DFT results

When the Al3As2Sb (1 0 0) surface in Imm2, no. 44 (film 4.1 angstroms in thickness) is calculated with DFT (PBE), the CBM depth below vacuum is 3.49 eV.

We ran PET-OMat-S (machine-learned potential) on CrTiN2 in P4/mmm, no. 123 and found that its K_0 is 214 GPa.

We ran DFT (PBEsol) on the FeMoP (1 0 0) surface in Pnma, no. 62 (film 11.7 angstroms in thickness) (remark: doubtful) and found that its DOS within ~0.2 eV of E_F is 0.970 states/eV per atom.

When NiPtCo in Imm2, no. 44 is calculated with optB88-vdW, the computed band-gap energy is 0.00 eV.

We ran DFT (PBEsol) on the Al3Ru2 (0 0 1) surface in I4/mmm, no. 139 (film 14.4 angstroms in thickness) (remark: doubtful: it includes the strain energy of another functional's geometry) and found that its surface formation energy is 1.47 J/m^2.

We ran rev-vdW-DF2 on an indium substitutional on molybdenum (InMo) (site 1 of 2) in beta-molybdenum ditelluride (doped with 12.5% indium) and found that its DOS within ~0.4 eV of E_F is 0.439 states/eV per atom.

We ran PBE+D3(BJ) on a sheet of MgSn5O6 in Cm (1 layer) and found that its computed band-gap energy is 2.64 eV.

When SnSiO4 in P21, no. 4 is calculated with HSE06@PBE, the computed maximum gap around the Fermi energy is 4.252 eV and the computed HOMO-LUMO energy gap ΔE_HL is 4.252 eV.

When the ZnMgO2 (11-20) surface in P3m1, no. 156 (film 9.9 angstroms in thickness) is calculated with HSE06@PBE, the ionization potential (IP) is 7.23 eV.

We ran PBE0 on a neutral Al-on-In antisite in InAlSb2 in P-4m2 (32-atom cell) and found that its computed maximum gap around the Fermi energy is 2.201 eV and its computed HOMO-LUMO energy gap ΔE_HL is 2.201 eV.

When a (11-20) film of GeTe (about 10 Å thick, with Pb for the outermost Ge) is calculated with DFT (LDA), the computed band-gap energy is 0.23 eV.

We ran MACE-MPA-0+D3(BJ) (machine-learned potential) on the anatase hafnium dioxide (1 1 0) surface (film 4.2 angstroms in thickness) and found that its surface formation energy is 2.03 J/m^2.

When an aluminum substitutional on silicon (AlSi) (site 9 of 9) in SnSi3 in P1, no. 1 (1-in-18 replacement) is calculated with SevenNet-0 (machine-learned potential), the ΔE_sub is -0.09 eV.

When the ilmenite cadmium metastannate (11-20) surface (film 5.5 angstroms in thickness) is calculated with DFT (PBEsol), the average nearest-neighbour interatomic distance is 2.052 Å, the film thickness t from the outermost nuclear positions is 4.620 Å and the minimum atomic pair distance r_min is 1.994 Å.

We ran HSE06@PBE on the Ge2SiN4 (0 1 0) surface in P21/m, no. 11 (film 4.5 angstroms in thickness) and found that its CBM depth below vacuum is 5.08 eV.

When Ca substituting for Y in KYC4 in C2/m (1 in 6) is calculated with RPBE (remark: doubtful: it includes the strain energy of another functional's geometry), the ΔE_sub is 2.63 eV.

When wurtzite aluminum arsenide in P63mc, no. 186 is calculated with rSCAN, the volume is 22.9 Å³ per atom. Experimentally, AlAs (F-43m) has a volume of 22.67 Å³/atom (diffraction).

When the Ga3N2As (1 0 0) surface in I-4m2, no. 119 (film 5.3 angstroms in thickness) is calculated with DFT (PBE), the electron work function is 4.16 eV.

We ran DFT (r2SCAN) on B2 CoFe in Pm-3m and found that its magnetization M is 2.42 μ_B/atom. In experiments on it, the saturation moment per atom is 2.35 μB (CuZn type, 0 K, ordered state).

When ZrTaC2 in P-3m1 is calculated with DFT (PBEsol), the DOS within ~0.4 eV of E_F is 0.252 states/eV per atom.

When a neutral missing oxygen atom (VO) (next to 1 Hf and 2 Zr) in Zr2TiHfO8 in C222, no. 21 (36-atom supercell, elemental reference states) is calculated with MACE-MPA-0 (machine-learned potential), the defect formation enthalpy ΔH_f is 5.96 eV.

We ran MACE-MPA-0+D3(BJ) (machine-learned potential) on a neutral missing molybdenum atom (VMo) (next to 3 S and 3 Se) in Mo2S3Se in Pmn21, no. 31 (24-atom supercell, elemental reference states) and found that its defect formation enthalpy ΔH_f is 4.67 eV.

When Al2GaInSe5S in Pm, no. 6 is calculated with PET-OMat-S (machine-learned potential), the K_0 is 23 GPa.

We ran PET-OMAD-S+D3(BJ) (machine-learned potential) on In7As6Sb in I-4m2, no. 119 and found that its single-crystal elastic constant C44 is 32.97 GPa, its ν_VRH is 0.316 and its empirical Vickers hardness estimate is 3.623 GPa.